PBEsol gives tetragonal Ru₂PO₅ [I4₁/amd] a V/N of 11.3 Å³ per atom.
PBEsol predicts that tetragonal SnIrZrLi [P4₂/mmc] has a V/N of 16.9 Å³ per atom.
HSE06+D3(BJ) predicts that triclinic C₈H₇BrO₂Ru [P1̄] (at 4 GPa) has a V/N of 9.7 Å³ per atom. Measurements on C8H7BrO2Ru (P-1) at ambient pressure find a volume of 12.71 Å³/atom (298 K, diffraction).
r2SCAN predicts that tetragonal AlCd₈ [I4/mmm] has a V/N of 21.2 Å³ per atom.
r2SCAN gives monoclinic SnGe₄SiN₈ [Pm] a V/N of 12.7 Å³ per atom.
PBEsol gives Pd2CoNiSb8 [P-1] (+1.5% biaxial strain in the (001) plane) a V/N of 21.5 Å³ per atom.
HISS gives hexagonal ZrHfSbP [P6̄m2] a V/N of 20.6 Å³ per atom.
HSE06 predicts that CaTiF6 [Fm-3m] (+1% biaxial strain in the (001) plane) has a V/N of 18.0 Å³ per atom. In the lab, unstrained CaTiF6 (R-3m) shows a volume of 16.99 Å³/atom (diffraction).
LDA gives rock-salt InP [Fm3̄m] a V/N of 20.2 Å³ per atom. Experimentally, InP (F-43m) has a volume of 25.41 Å³/atom (diffraction).
MS-PBEl gives Nb3Al2 [P4/mbm] (at 10 GPa) a V/N of 16.2 Å³ per atom.
PBEsol gives orthorhombic AgC₂N₃ [Cmcm] (+2% uniaxial strain along [001]) a V/N of 14.7 Å³ per atom. Experimentally, unstrained AgC2N3 (Pnma) has a volume of 14.53 Å³/atom (diffraction).
MACE-MPA-0+D3(BJ) (machine-learned potential) predicts that BaAg2SiTe3Se [Cmm2] has a V/N of 29.3 Å³ per atom.
revTPSS predicts that fcc Rh has a V/N of 13.5 Å³ per atom. Experimentally, it has a volume of 13.75 Å³/atom (diffraction).
PET-OMAD-S (machine-learned potential) predicts that rhombohedral Pt₃O₈ [R3̄] (+1% biaxial strain in the (0001) plane) has a V/N of 10.6 Å³ per atom.
PBEsol gives rhombohedral TaCo₂ScO₆ [R3] (remark: doubtful: the cells may be in different spin or electronic states, so their differences needn't come from the stated change) a V/N of 10.3 Å³ per atom.
HSE06 gives hexagonal InPO₄ [P6₂22] a V/N of 18.1 Å³ per atom. When InPO4 (Cmcm) is measured, the volume is 11.75 Å³/atom (diffraction).
HSE06+D3(BJ) predicts that triclinic C₁₈H₁₂N₂S₂ [P1̄] has a V/N of 10.5 Å³ per atom.
r²SCAN+D3(BJ) gives triclinic Si₂S₃Se [P1̄] (P-1 order with 0% unlike pairs) a V/N of 25.2 Å³ per atom.
rev-vdW-DF2 predicts that rhombohedral SnSi₃O₆ [R3] has a V/N of 13.1 Å³ per atom.
r2SCAN gives Y3GaO6 [Cmc21] (+2.4% uniaxial strain along [100]) a V/N of 13.5 Å³ per atom.
r2SCAN predicts that tetragonal CrCs₂F₅ [P4/mmm] has a V/N of 21.5 Å³ per atom.
MACE-MPA-0 (machine-learned potential) gives rhombohedral In₂Pt₂Mg₃ [R3̄m] a V/N of 19.6 Å³ per atom.
PET-OMAD-S (machine-learned potential) predicts that monoclinic Ta₃ZrC₄ [C2/m] has a V/N of 11.3 Å³ per atom.
PBEsol predicts that orthorhombic Cd₃Y [Cmcm] (at 2 GPa) has a V/N of 22.8 Å³ per atom. In experiments on Cd3Y (Cmcm) at ambient pressure, the volume is 23.13 Å³/atom (diffraction).